* Ta6Ir7Ge2As5 [P1, No. 1]: r2SCAN magnetic moment per atom 0.0 μB per atom
* LiLaCo26Ni14Al4B12 [R3m, No. 160]: r2SCAN shear modulus μ 97 GPa, E 252 GPa
* LiGd2SiB3O10 [P-1, No. 2]: an estimate of Ce³⁺'s light (r²SCAN+U ΔSCF and a learned potential's force constants) estimated Stokes shift of the Ce³⁺ emission 0.15 eV, estimated spectral width of each of the two luminescence bands of trivalent cerium at 300 K 173 meV
* NbSbO5 [P2_1/c, No. 14]: r2SCAN computed smallest direct band-gap energy E_g,dir 3.16 eV
* ThCoH2 [P6_3/mmc, No. 194]: r2SCAN average volume per atom 13 Å³ per atom
* Li7AlNb2O10 [P-1, No. 2]: PBE0 computed smallest direct band-gap energy E_g,dir 6.34 eV, computed SOC-corrected band gap 6.28 eV, D_calc 3.96 g/cm³, ΔE vs. competing phases 20 meV atom⁻¹
* ScMoCo2SiAs [Pmn2_1, No. 31]: r²SCAN+rVV10 bulk modulus B 191 GPa
* InGeTe2 [R-3m, No. 166]: r²SCAN+rVV10 shear modulus μ 23 GPa, E 60 GPa